HSE run on GeMg₂Pb₃Se₈Sn₂ (No. 12) finished: formation energy = -0.64 eV/atom
HSE run on GaPdV (No. 194) (remark: not the ground state; doubtful) finished: lowest optical phonon at the zone centre (negative if imaginary) = -144.1 cm⁻¹
GGA-PBEsol run on Cu₂MnRh₅ (No. 139) finished: transverse speed of sound in a polycrystal = 3.260 km/s, elastic Debye temperature = 462.4 K
HLE17 run on AlGePt₂Sr (No. 129), lattice parameters set to SrPt₂SnGe values finished: computed band gap = 0.00 eV
GGA-PBEsol run on ordered Hf₀.₅Ti₀.₅O₂ (No. 6) finished: hole mass (harmonic mean over directions) = 1.258 m_e, shear modulus (Hill average) = 96.37 GPa, Young's modulus (Hill average) = 254.4 GPa, Poisson's ratio (Hill average) = 0.320, longitudinal speed of sound in a polycrystal = 6.789 km/s
HSE run on Al7P2As2Sb3 (R3m) finished: computed band gap = 1.09 eV
HLE17 run on orthorhombic AgCNS (Pnnm) finished: onset of strong absorption (10 per μm) = 4.493 eV, reflectance at 589 nm = 10.30 %, refractive index at 589 nm = 1.945, extinction coefficient at 589 nm = 0.000, refractive index at 193 nm = 1.510, extinction coefficient at 193 nm = 1.020
GGA-PBEsol run on Nb₂TaTi₄W₂ (No. 12) (remark: without LO-TO splitting) finished: highest zone-center phonon frequency = 244 cm-1
r²SCAN+D3(BJ)+SOC run on ordered VS₁.₅Se₀.₅ (No. 156) finished: net magnetic moment = 0.32 μB/atom
PBEsol+D4 run on AuCs₂H₅ (No. 107), -2% biaxial strain parallel to (001) finished: mean electron effective mass = 0.67 m_e
MACE-MPA-0 (machine-learned potential) run on Hg₂MgPb₃Te₆ (No. 65) finished: bulk modulus = 37 GPa
MS-PBEl run on Cs2NpI6 (Fm-3m) (remark: doubtful) finished: mean electron effective mass = 3.21 m_e
r²SCAN run on CaZn (No. 221) finished: formation energy = -0.22 eV/atom
MACE-MPA-0 (machine-learned potential) run on Ga₂Lu₂N₇Sc₃ (No. 107) finished: lowest optical phonon at the zone centre (negative if imaginary) = -175.9 cm⁻¹
SOGGA run on KV2Br6 (P-31m), spins ferromagnetic finished: net magnetic moment = 0.56 μB/atom
MACE-MPA-0 (machine-learned potential) run on FeB (P-6m2), +0.75% uniaxial strain along [1-100] finished: volume = 8.3 Å³/atom; vs measured: unstrained FeB (Pnma): volume = 8.23 Å³/atom (300 K, diffraction)
PET-OMAD-S (machine-learned potential) run on C₅HfSi₂Ta₂ (No. 160) (remark: without LO-TO splitting) finished: highest zone-center phonon frequency = 824 cm-1
optB86b-vdW run on Si (No. 12) finished: computed band gap = 0.63 eV; vs measured: Si (cubic, Fd-3m): band gap = 1.12 eV (298 K)
GGA-PBEsol run on Cl₄Cu₂Mg (No. 39), under an applied pressure of 2 GPa (remark: doubtful) finished: hole mass (harmonic mean over directions) = 1.567 m_e
EAM (force field) run on TiTaMoCo (F-43m) finished: bulk modulus = 162 GPa
GGA-PBEsol run on Ta4FeP (P4/mcc), -1.2% biaxial strain in the (001) plane finished: volume = 15.1 Å³/atom
EAM (force field) run on Ta3W13 (Amm2), at 5 GPa finished: volume = 15.9 Å³/atom
PET-OMat-S (machine-learned potential) run on Hf₄Ni₅Y (No. 123) (remark: without LO-TO splitting) finished: highest zone-center phonon frequency = 173 cm-1
GGA-PBEsol run on AlAs₄Ga₂In (No. 82) finished: volume = 24.0 Å³/atom